Calculated properties

At the HSE level, the (100) surface of AlBP2 [Pmn21] (8.6 Å film) shows a computed band gap of 2.12 eV.
According to DFT-LDA, the (100) surface of Ca4Zn3In [I4/mmm] (7.8 Å film) (remark: doubtful: it includes the strain energy of another functional's geometry) has a surface energy per unit area of 0.99 J/m2.
At the AM05 level, K4CuAgSb2 [C2/m] shows a computed band gap of 1.13 eV.
At the r²SCAN level, a Sc_i⁰ center in Y5Sc3 [P4mm, no. 99] (32-atom cell, Sc-rich) shows a formation energy E_f of 1.16 eV.
At the GGA-PBEsol level, a Zr4SnPN2(11-20) slab [P-6m2, no. 187] (5.0 Å film) shows a DOS within ~0.2 eV of EF of 0.525 states/eV per atom.
According to GGA-PBEsol, LaLu2AlO6 [Pmn21, no. 31] has a wavenumber of the lowest-lying optical phonon at the Brillouin zone centre (negative if imaginary) of -56.61 cm-1.
At the HISS level, a two-dimensional structure of InGaSTe shows a computed max. energy gap near EF of 2.670 eV and a computed occupied-unoccupied gap of 2.670 eV.
At the GGA-PBEsol level, a Na_As⁰ center (next to 4 Li and 2 Na) in Cs2NaLi3As2 [Pm, no. 6] (32-atom cell, from the pure elements) (remark: doubtful) shows a formation energy E_f of 3.63 eV.
At the PET-OMat-S (machine-learned potential) level, LaPtSiGe [Amm2, no. 38] shows a polycrystalline transverse sound velocity of 2.363 km/s and a θD^el of 286.4 K.
At the DFT-LDA level, D03 Fe3Ge shows a magnetization M of 1.29 μB per atom. In experiments on it, the saturation moment per atom is 1.323 μB (saturation magnetisation).
According to r2SCAN+SOC, Ge substituting for In in L12 Pt3In [Pm-3m] (1 in 8) has a substitutional energy of 0.77 eV.
According to HSEsol, a thin film exposing the (10-10) face of Mg5Bi (about 8 Å thick ({11-20} on the underlying hexagonal axes), with Al for the outermost Mg) has a work function Φ of 3.76 eV.
According to r²SCAN, Sn substituting for B in wurtzite BP [P63mc] (6.25% Sn) has a unit cell dimension a of 3.262 Å, a unit-cell edge length c of 5.368 Å, a doped-site bond distance d_avg, averaged over the 4 nearest neighbours of 2.371 Å and a relative change in mean atomic volume of 5.795 %.
According to DFT-LDA, a Cs2BiF6(111) slab [Fm-3m, no. 225] (21.5 Å film) (remark: doubtful: it includes the strain energy of another functional's geometry) has a surface energy per unit area of 0.10 J/m2.
At the mBEEF level, a neutral Mo-on-Nb antisite (next to 4 Mo and 4 Nb) in Nb2VMo [F-43m] (32-atom cell) shows a DOS within ~0.4 eV of EF of 1.129 states/eV per atom.
At the HSE level, a V_Al⁰ center (site 3 of 3) in GaAlAs2 [Pm, no. 6] (48-atom cell) shows a computed max. energy gap near EF of 1.643 eV and a computed occupied-unoccupied gap of 0.000 eV.